Formula; Space group; System; Theory; Remark; Result; measured
Mo3S5Se; Cm; Cl substituting for S (site 3 of 5), 20% Cl; PBE+D3(BJ); -; "calculated largest energy gap near the Fermi level 0.447 eV; calculated E_gap (HOMO-LUMO) 0.000 eV"; -
MoAs2 (molybdenum diarsenide); C2/m, monoclinic; -; r2SCAN; -; smallest interatomic separation 2.439 Å; -
NiFe; P4/nmm; (110) surface, 5.3 Å film; LDA; -; "DOS near EF (about ±0.2 eV) 1.218 states/eV per atom; spin polarization P close to the Fermi level -65.97 %; maximum spin magnetic moment on a single atom 2.982 μ_B"; -
TaMoS3Se; P3m1, trigonal; Cl_S center (site 1 of 3), on 1 of 12 sublattice sites; LDA; -; DOS near EF (about ±0.4 eV) 0.258 states/eV per atom; -
rocksalt sodium fluoride; -; -; r2SCAN; -; cell volume per atom 12.1 Å³ per atom; volume 12.49 Å³/atom (341 K, diffraction)
In4Ga3AlN8; Pm; -; HSE06; -; calculated band-gap energy 1.47 eV; -
Ge2BiSbTe5; Cm, monoclinic; (0 1 0) slab, 9.3 Å thick film; PBE; -; IP 4.62 eV; -
2H-tungsten(IV) telluride; -; sheet, 3L; HSE06@PBE; -; calculated minimum direct band gap 1.562 eV; -
wurtzite indium mononitride; -; Ti_In center, on 1 of 18 sublattice sites; LDA; doubtful: it includes the strain energy of another functional's geometry; substitution energy E_sub -3.21 eV; -
rocksalt sodium hydride; -; neutral Vac_Na center, 32-atom simulation cell; PBEsol; -; "mean radial displacement of the defect's first coordination shell (positive outward) 0.166 Å; greatest distance moved by any host atom 0.166 Å"; -
YScCu2; P4/mmm, tetragonal; -; AM05; -; calculated band-gap energy 0.00 eV; -
Sc2Pt3Si2; -; (010) film, around 13 angstroms thick, outermost scandium swapped out for lanthanum; PBEsol; -; WF 2.39 eV; -